Computed values

LDA predicts that the (100) surface of CdCoOS [P4/nmm] (11.2 Å film) has a net spin moment of 0.5 μB per atom.
HISS predicts that a neutral vanadium-site vacancy (v_V) in trigonal Ta5VCN5 [P3m1] (48 atoms/cell) (remark: doubtful: the run may have ended in a false, metastable or unconverged electronic or spin state) has a total magnetic moment per cell of 1.515 Bohr magnetons and a maximum atom-resolved spin moment of 0.837 Bohr magnetons.
HSE06 predicts that a neutral Co-site vacancy (V_Co) in rhombohedral Ir2CoPt [R3m] (36 atoms/cell) has a DOS within ~0.4 eV of EF of 0.634 states/eV per atom.
PBEsol gives cubic RuO2 [Pa-3] a DOS within ~0.4 eV of EF of 0.542 states/eV per atom.
PBEsol gives Cu-site Hg (Hg_Cu) in orthorhombic Cu2SnTe3 [Imm2] (1 in every 10 substituted) (remark: doubtful: it relaxed to a cell whose proportions differ from the given one's by over 8%) a substitution energy E_sub of 0.3 eV.
r2SCAN predicts that WMo6 [I4/mmm] has a DOS within ~0.4 eV of EF of 0.581 states/eV per atom.
HSE12 predicts that monoclinic Cu2HgGeTeS3 [Cm] has a median photon energy hν for optical transitions of 4.861 eV.
PBEsol predicts that monoclinic Tl2TiCl2Br4(1 1 0) [C2/m] (11.5 Å thin film) has an ionization energy of 6.5 eV.
PET-OMat-S (machine-learned potential) predicts that tetragonal Ga4NPAs2(1 0 0) [I-42m] (5.3 Å thin film) has a γ_surf of 0.8 J m⁻².
optB88-vdW predicts that tetragonal RhPt2Al3(1 1 0) [P4/mmm] (4.1 Å thin film) has a DOS within ~0.2 eV of EF of 0.546 states/eV per atom.
HSE06 gives Cu-site Mg (Mg_Cu) in rhombohedral Ba2CuO2F [R-3m] (1 in every 7 substituted) a theoretical maximum gap around the Fermi energy of 2.531 eV, a theoretical HOMO-LUMO gap of 0.739 eV, a total magnetic moment per cell of 1 Bohr magnetons and a maximum atom-resolved spin moment of 0.045 Bohr magnetons.
HSE06 predicts that Y3GaS6 [Cmc21] has a theoretical energy band gap of 3.1 eV. In experiments on it, the band gap is 2.88 eV (powder, optical absorption edge).
PBEsol predicts that triclinic SrCaIn2Al2Te5Se3 [P1] (remark: doubtful) has a hole effective mass (harmonic mean over directions) of 0.591 m_0.
r2SCAN predicts that ZrCo3B2 [R-3m] has a unit-cell edge length a of 8.343 angstrom and a c-axis length of 8.998 angstrom. Experiment gives it a = 8.427, c = 9.128 Å (polycrystal, powder XRD).
PBEsol gives Zr-site Ga (Ga_Zr) in monoclinic ZrO2 (1 in every 8 substituted) a substitution energy E_sub of 7.7 eV.
r2SCAN gives tetragonal BaZn2AlSn(1 0 0) [I4mm] (11.5 Å thin film) an average nearest-neighbour interatomic distance of 2.819 angstrom, an extent of the slab's atomic coordinates along the surface normal of 9.642 angstrom and a closest atom–atom distance of 2.577 angstrom.